r²SCAN gives AlCaLuO4 (P4/nmm) a calculated band-gap energy of 3.8 eV.
r²SCAN gives Sb2SiV5 (I4/mcm) a net magnetization of 0.0 μ_B/atom.
HSE06 predicts that defect chalcopyrite Al2CdS4 has a calculated E_g^dir of 3.95 eV and a ρ of 3.03 g cm⁻³. Experiment gives it a band gap of 4.2 eV (tetragonal, approximate) and a density of 3.06 g/cm³ (thiogallate).
r2SCAN+rVV10 gives LuAgOSe (P4/nmm) a calculated dE_g/d ln V of -3.26 eV, a bandgap shift per unit pressure of 35.9 meV per GPa and a calculated change in the minimum direct gap per unit volumetric strain of -3.08 eV.
PBEsol, harmonic predicts that LaYAg2Te4 (P-3m1) (element: Ag) has a PBEsol frequency of the lowest zone-center optical mode (imaginary given as negative) of 33 cm^-1, a highest zone-centre vibrational frequency in PBEsol neglecting LO–TO splitting of 185 cm^-1, a lowest phonon frequency at cell-doubling q-points (PBEsol, negative if imaginary) of 19 cm^-1, a PBEsol minimum phonon frequency ω_min (negative if imaginary, otherwise set to 0) of 0 cm^-1, a maximum phonon frequency (PBEsol) of 189 cm^-1 and an average phonon frequency (PBEsol) of 92 cm^-1.
HSE06+D3 gives Hg3SSe3Tl2 (P-1) a formation energy of -0.3 eV atom⁻¹.
PBE predicts that Au2BiInLa2 (Pmc2_1) has a net magnetization of 0.0 μ_B/atom.
r²SCAN predicts that zircon-type O4SiZr has a volume of 11 Å³ per atom. When it is measured, the volume is 10.91 Å³/atom (diffraction).
r2SCANh gives Cd3ZnS4 (P-43m) a calculated band-gap energy of 2.4 eV.
PBE predicts that Sc3AlN (Pm-3m) has a calculated band-gap energy of 0.0 eV.
r²SCAN predicts that Gd3ONSe2 (C2/m) has a net magnetization of 0.0 μ_B/atom.
r²SCAN predicts that As2O5 (P212121) has a volume of 12 Å³ per atom. When it is measured, the volume is 12.07 Å³/atom (diffraction).